AgGaO2 (space group C2/m) / DFT-r2SCAN / bulk modulus: 161 GPa [experimental value: AgGaO2 (3-layer polytype, R-3m): bulk modulus = 169 GPa (powder, synchrotron XRD to 9.7 GPa)]